Compound  Space group  System  Method  Remark  Calculated electronic band gap [eV]  measured
FrAgCu2S2  C2/m, No. 12  ordered C2/m structure with 67% unlike-atom pairs  hybrid DFT (HSE06)  -  2.79  -
C6H14N2Te10  P-1, No. 2  -  HSE06+D3(BJ)  -  1.26  -
HfNb6C2N5  Imm2, No. 44  under 8 GPa  hybrid DFT (HSE06)  -  0.00  -
Cu2AlBO4  I-4, No. 82  -  SCAN0  -  3.13  -
Y4Ag3In  P4/mmm, No. 123  -  mTASK  -  0.00  -
CaBSbO5  P3_121, No. 152  -  hybrid DFT (HSE06)  -  3.18  -
rock-salt cadmium monosulfide  -  (110)-plane biaxial strain: -3%  DFT (r2SCAN)  -  0.47  unstrained CdS (phase not stated): band gap = 2.4 eV (direct, bulk)
Ni2CuIn2  P-3m1, No. 164  -  hybrid DFT (HSE06)  -  0.00  -
Sn3S  Pmm2, No. 25  +3% (001) biaxial strain, out-of-plane dimension fixed  hybrid DFT (HSE06)  -  0.00  -
Ti2W10Al3Cu  Fmm2, No. 42  (001)-plane biaxial strain: +4.5%  hybrid DFT (HSE06)  -  0.00  -
trigonal elemental selenium  -  -  HSE06@PBE  -  1.52  band gap = 1.8 eV (hexagonal selenium, quoted experimental value)
B2 TaRu  -  -  hybrid DFT (HSE06)  -  0.00  -
Cd6S5Te  R3, No. 146  +0.5% uniaxial deformation along [1-100]  hybrid DFT (HSE06)  -  1.88  -
Ba4Pt  Pm-3m, No. 221  (001)-plane biaxial strain: +0.75%  hybrid DFT (HSE06)  -  0.00  -
scandium monoantimonide  P6_3/mmc, No. 194  wurtzite input cell  hybrid DFT (HSE06)  -  0.00  -
In4GeBi2Te  I-42m, No. 121  at the lattice parameters of In4GeSb2Te  hybrid DFT (HSE06)  -  0.00  -
La3Ni4Ga2  C2/m, No. 12  +1.6% (100) biaxial strain, out-of-plane dimension fixed  DFT (r2SCAN)  -  0.00  -
TiNbC  P-3m1, No. 164  ordered P-3m1 structure with 12% unlike-atom pairs  vdW-DF-cx  -  0.00  -
Ti2PSn  P63/mmc  -  hybrid DFT (HSE06)  -  0.00  -
Li2SiWO6  R3, No. 146  -  hybrid DFT (HSE06)  -  4.56  -
CrPt4  I4/m, No. 87  -  PBEsol+DMFT  not the ground state  0.00  -
LiFeI4  P2/m, No. 10  ferromagnetic (001) planes stacked antiferromagnetically  HSE03  doubtful: a label or description may not fit the structure that was computed  0.82  -
C2N2O6S2  C2/c, No. 15  under 6 GPa  rVV10  -  3.55  -
C16H4F6As2S2  P-1, No. 2  -  HSE06+D3  -  1.79  -